crystal & symmetry & system & functional & remark & result & measured \\
\hline
Mo2S3Se & #6 & neutral vacant Mo site (next to 4 S and 2 Se), 36 atoms/cell & HSE06@PBE & - & computed largest eigenvalue gap in the neighborhood of the Fermi level 0.608 eV; computed energy gap between occupied and unoccupied states 0.418 eV & Mo2S3Se (alloy, P63/mmc): optical gap = 1.79 eV (1 layer, photoluminescence) \\
HfTa2Te8Zr & #10 & - & LAK & doubtful: it includes the strain energy of another functional's geometry & formation energy -0.5 eV per atom & - \\